SrNiIn4 (Cmcm), (110) slab, t_film = 4.3 Å; r2SCAN+rVV10 (remark: doubtful); density of states within about 0.2 eV of the Fermi energy 0.673 states/eV per atom
Mg4CdTe5 (R3m), neutral Te-site vacancy (V_{Te}) (site 1 of 5), 30-atom cell, μi = μi(pure element); HSE; ΔEf 3.58 eV
Co3Ni2Si10 (I4/mmm); GGA-PBEsol; B0 187 GPa
Mg2Ga3AlO8 (C2/m); optB88-vdW; calculated largest energy gap near the Fermi level 3.156 eV; calculated energy gap between occupied and unoccupied states 3.156 eV
Sr2PAt (R-3m), Si dopant on a P site (Si_{P}), 1 out of 7; GGA-PBEsol; ΔE_sub 2.94 eV
Tl2SeBr6 (I4/m), neutral Se on the Br site (Se_{Br}) (site 1 of 2), 36-atom cell, μi = μi(pure element); vdW-DF2 (remark: doubtful: it includes the strain energy of another functional's geometry); ΔEf 1.82 eV
MgCdZnSe3 (P6_3mc); r²SCAN; electron effective mass 0.14 m_e
WRu2Zn (Fm-3m), neutral W vacancy, 32-atom cell; HSE; density of states within about 0.4 eV of the Fermi energy 0.344 states/eV per atom
La5Se4S (I4/mmm); PET-OMAD-S (machine-learned potential); C44 3.78 GPa; ν (Hill average) 0.392; speed of sound (longitudinal, polycrystalline) 4.019 km/s; polycrystalline transverse sound velocity 1.695 km/s; Debye temperature from elastic wave velocities 190.9 K
Pt2Cu3Al4 (P2/m), Co dopant on a Cu site (Co_{Cu}) (next to 5 Al, 2 Cu and 3 Pt), 1 out of 12; HSE; density of states within about 0.4 eV of the Fermi energy 0.289 states/eV per atom
Fe3Ir (Fm-3m); r²SCAN; density of states within about 0.4 eV of the Fermi energy 0.443 states/eV per atom; degree of spin polarisation around EF -27.53 %; maximum local spin moment 3.074 μB
L21 Co2MnGa, (110) slab, t_film = 8.0 Å; r²SCAN; calculated bandgap 0.00 eV [expt.: bulk Co2MnGa (Fm-3m): band gap = 0 eV (a metal, no gap)]